DFT results

Task: estimate the r2SCAN result for CuPt-type In0.5Ga0.5P.
Answer: G-modulus 43 GPa and modulus of elasticity 108 GPa

Q: What does r2SCAN+rVV10 give for Li24B3As3(PO4)8 (P321)?
A: The net spin moment is 0.00 Bohr magnetons per atom.

Task: estimate the r2SCAN result for Zr11N12 (P-3m1) (spin-orbit: if heavy).
Answer: α²F-weighted log-average phonon energy from r2SCAN, including any correction for SOC 31.2 meV, clean-limit λL (r2SCAN, SOC-corrected where applicable) 49 nm, clean-limit coherence length (r2SCAN, with any SOC correction) 60 nm, r2SCAN pairing gap variation over the Fermi surface, with spin-orbit correction if any 29 % and λ × mean-squared phonon energy from r2SCAN (SOC correction included, if any) 1134 meV²

Q: What does r2SCAN give for MnCo6As4 (P-6m2) (remark: the magnetic order is undecided)?
A: The net spin moment is 0.68 Bohr magnetons per atom.

Task: estimate the r2SCAN result for ThOs4As9P3 (R3).
Answer: G-modulus 110 GPa and modulus of elasticity 266 GPa

Task: estimate the r2SCAN result for SrV3O9 (C2221).
Answer: enthalpy of formation -2.49 eV atom⁻¹

Q: What does r2SCAN give for YNb3O6 (R32)?
A: The bulk modulus B0 is 170 GPa.

Task: estimate the derived from AMSET without the carriers' screening of phonons (r2SCAN's bands fitted to HSE06's, with spin-orbit coupling), and from the phonons' Boltzmann equation (r2SCAN+rVV10) result for AgZn2AlTe4 (I-42m).
Answer: peak p-type ZT at 600 K with the lattice thermal conductivity scaled from 300 K 0.36

Task: estimate the PBEsol result for the (111) face of IrBe2Al (Fm-3m).
Answer: WF 4.14 eV

Task: estimate the r2SCAN result for Sr4Al7Si16 (P-43n).
Answer: min. optical phonon freq. 36 cm⁻¹, highest zone-centre vibrational wavenumber excluding the longitudinal-optical (LO) shift 437 cm⁻¹ and frequency of Sr vibrating in phase with its periodic images 70 cm⁻¹

Task: estimate the r2SCAN result for indium triiodide (InI3) (Fddd).
Answer: cell volume per atom 41.5 Å³/atom

Task: estimate the r2SCAN result for Pd5Zn2In2 (P-3m1).
Answer: net spin moment 0.00 Bohr magnetons per atom

Q: What does harmonic phonons (r2SCAN+U, with PBEsol+U's Born charges) give for B1 manganese monoxide?
A: The minimum Γ-point optical phonon frequency using r2SCAN with a Hubbard U correction (imaginary modes negative) is 240 cm⁻¹, the r2SCAN+U maximum zone-center phonon frequency without the nonanalytic correction is 286 cm⁻¹, the lowest vibrational frequency among modes that double the unit cell (r2SCAN with Hubbard U, negative for an unstable mode) is 135 cm⁻¹, the r2SCAN+U most negative phonon frequency (0 if no imaginary modes) is 0 cm⁻¹, the maximum phonon frequency (r2SCAN+U) is 532 cm⁻¹ and the mean phonon wavenumber at the r²SCAN+U level is 267 cm⁻¹.
Measurements on it find a highest zone-centre phonon of 267 cm⁻¹ (295 K, infrared reflectivity).

Q: What does r2SCAN+U give for NbWO5 (P4/n)?
A: The bulk modulus B0 is 37 GPa.

Q: What does G0W0 from r2SCAN give for TlBa2NbO6 (R-3m)?
A: The G0W0 Fermi surface complexity factor for electrons is 2.9, the G0W0 electron effective mass along the lightest direction is 0.52 m_0, the largest principal electron effective mass (G₀W₀) is 0.57 m_0, the assured electron complexity factor (G0W0) is 2.9 and the assured G0W0 electron DOS effective mass is 1.12 m_0.

Q: What does Boltzmann equation in r2SCAN give for Na3HTe (Pnma)?
A: The coherence fraction κC/(κP + κC) at 300 K from r2SCAN BTE calculations is 26.00 %, the κL,max/κL,min at 300 K (r2SCAN, BTE) is 1.86, the lattice contribution to the thermal conductivity along the least conducting axis at 300 K, calculated by solving the BTE with the r²SCAN functional is 0.56 W/m·K, the average phonon broadening relative to mode frequency at 300 K from the BTE with the r2SCAN functional is 6.70 % and the mean κ_lat at T = 300 K obtained by solving the phonon Boltzmann equation with r2SCAN force constants is 0.74 W/m·K.

Task: estimate the HSE06 result for AgMg2InSe4 (Cm).
Answer: calculated electronic band gap 1.16 eV

Task: estimate the r2SCAN result for SrB4S7 (Pmn21).
Answer: cell volume per atom 16.2 Å³/atom

Q: What does Boltzmann equation in r2SCAN give for CuAlTeS (Cc)?
A: The coherence fraction κC/(κP + κC) at 300 K from r2SCAN BTE calculations is 1.17 %, the ratio of the largest to the smallest principal lattice thermal conductivity at 300 K calculated with r2SCAN is 1.3, the r2SCAN phonon thermal conductivity κph in the direction of poorest heat conduction at 300 K is 6.08 W/m·K, the mean phonon Γ/ω (r2SCAN, 300 K) is 2.2 % and the mean κ_lat at T = 300 K obtained by solving the phonon Boltzmann equation with r2SCAN force constants is 6.90 W/m·K.

Q: What does r2SCAN give for the (51-2) face of Mg2SnTa2O9 (C2/c)?
A: The surface energy γ is 1.31 J m⁻².

Task: estimate the r2SCAN with independent particles and HSE06's gap result for ordered HgTa0.5Nb0.5O3 (P3).
Answer: Abbe coefficient 12.7, spread of the absorption onset energy E_onset between polarisations 0.08 eV, IPA optical dielectric constant 4.50, theoretical maximum solar cell efficiency for a film 500 nm thick 0.8 % and linear absorption coefficient at a wavelength of 589 nm 0.00 per μm

Q: What does r2SCAN give for TlInF6 (R-3)?
A: The bulk modulus B0 is 22 GPa.

Task: estimate the r2SCAN result for the (22-1) face of YWN3 (C2/c) (remark: perhaps lowered by a distortion).
Answer: surface energy γ 1.31 J m⁻²

Task: estimate the HSE06+D3 result for ZrCl2 (P63/mmc).
Answer: enthalpy of formation -1.94 eV atom⁻¹
When ZrCl2 (phase not stated) is measured, the formation enthalpy is -120 kcal/mol (single crystal, 298.15 K).

Q: What does Meep, on r2SCAN with the gap of HSE06 give for GaAlI4 (Pnna)?
A: The wire-grid PER at 193 nm is 40.8 dB and the wire grid polarizer transmission (193 nm) is 29 %.

Task: estimate the r2SCAN result for ordered LiIn1.5Al0.5GeSb (C2).
Answer: enthalpy of formation -0.28 eV atom⁻¹

Task: estimate the r2SCAN+rVV10 result for CsTlAg2Mn6Te8 (Pmc2_1).
Answer: density ρ 5.35 g/cm3, energy above the convex hull of competing phases 14 meV/atom and E_coh 3.36 eV atom⁻¹

Task: estimate the HSE06, on the structure from r2SCAN+U, of the electrons alone, at long wavelengths result for MnV5O12 (P2/c).
Answer: index of refraction 2.756 and birefringence magnitude 0.387

Q: What does r2SCANh, of the electrons alone, at long wavelengths give for YTiTaO6 (P3)?
A: The birefringence magnitude is 0.253 and the index of refraction is 2.091.

Task: estimate the r2SCAN+rVV10 result for LiNdO2 (P2_1/c).
Answer: cell volume per atom 12.2 Å³/atom

Task: estimate the r2SCAN result for Cs2Rb4O (I4/mmm).
Answer: variation of reflectance R with polarisation at 633 nm 6 points, avg. imaginary dielectric constant from band-to-band transitions (800–2500 nm) 4.1, spectrally averaged (700–1350 nm) volume-normalised absorption of a small nanosphere in water 55.5 μm² per μm³ and spectrally averaged (400–700 nm) volume-normalised absorption of a small nanosphere in water 16.1 μm² per μm³

Task: estimate the r2SCAN result for V6PdBe (Pm-3).
Answer: cell volume per atom 13.1 Å³/atom